First-principles data

According to HSE06, Rb2PbCl6 [Fm-3m] has a calculated lowest direct bandgap of 2.39 eV.

According to r²SCAN, Na2MgF4 [P21/c, monoclinic] has a calculated lowest direct bandgap of 7.30 eV.

According to HSE06, CaIn2Te4 [I-4, tetragonal] has a calculated lowest direct bandgap of 2.30 eV.

According to HSE06, PtAl2Br8 [C2/m] has a calculated lowest direct bandgap of 3.34 eV.

At the PBEsol level, silver bismuth ditelluride [Pnma, orthorhombic] shows a calculated lowest direct bandgap of 0.73 eV. Experiment gives AgBiTe2 (rocksalt (B1), Fm-3m) a band gap of 0.3 eV.

At the HSE06 level, γ-anhydrous calcium sulfate [P6422, hexagonal] shows a calculated lowest direct bandgap of 7.60 eV.

According to HSE06, NaZn2GaSe4 [R-3m] has a calculated lowest direct bandgap of 2.00 eV.

According to HSE06, KCdP [P-6m2] has a calculated lowest direct bandgap of 0.98 eV.

According to r2SCAN+U, Cs2V2HF5 [Amm2, orthorhombic] has a calculated lowest direct bandgap of 3.33 eV.

At the HSE06 level, Cd3AsI3 [Pm, monoclinic] shows a calculated lowest direct bandgap of 1.85 eV.

According to HSE06, tetragonal silver monoiodide has a calculated lowest direct bandgap of 2.43 eV. Measurements on AgI (wurtzite, P63mc) find a band gap of 2.8 eV (300 K).

According to PBE, bismuth orthoarsenate [I41/a, tetragonal] has a calculated lowest direct bandgap of 2.98 eV.

At the HSE06 level, CsAu2P [R-3m, rhombohedral] shows a calculated lowest direct bandgap of 2.23 eV.

According to HSE06, KNbO2 [Cm] has a calculated lowest direct bandgap of 2.02 eV.

According to HSE06, NaAu3Se2 [P-3m1, trigonal] has a calculated lowest direct bandgap of 1.81 eV.

According to r2SCAN+rVV10, rubidium tetratitanate [C2/m, monoclinic] has a calculated lowest direct bandgap of 3.64 eV.

According to HSE06, N2IO6Br [C2, monoclinic] has a calculated lowest direct bandgap of 3.64 eV.

At the HSE06 level, caesium calcium chloride [R-3c, rhombohedral] shows a calculated lowest direct bandgap of 6.87 eV.

At the HSE06 level, dirubidium telluride [Fddd, orthorhombic] shows a calculated lowest direct bandgap of 1.95 eV.

At the HSE06 level, CsMgSb [P4/nmm, tetragonal] shows a calculated lowest direct bandgap of 1.42 eV.

According to HSE06, YCu3Te3 [R-3, rhombohedral] has a calculated lowest direct bandgap of 1.78 eV. Measurements on YCu3Te3 (trigonal, P-3) find a band gap of 0.72 eV (thermal gap from conductivity).

At the HSE06 level, RbIn2Br6 [P-4, tetragonal] shows a calculated lowest direct bandgap of 3.40 eV.

At the HSE06 level, double perovskite Ba2MgTeO6 shows a calculated lowest direct bandgap of 4.09 eV.

At the r²SCAN level, stannous selenide [I41/amd, tetragonal] shows a calculated lowest direct bandgap of 0.88 eV. Experimentally, SnSe (orthorhombic layered Pmcn, Pnma) has a smallest direct gap of 1.05 eV (300 K, polarised white-light reflection/transmission).